First-principles data

SCAN run on dhcp Pd (P6₃/mmc, no. 194), relaxed from P63/mmc finished: volume = 15 Å³/atom [expt.: Pd (Fm-3m): volume 14.75 Å³/atom (diffraction)]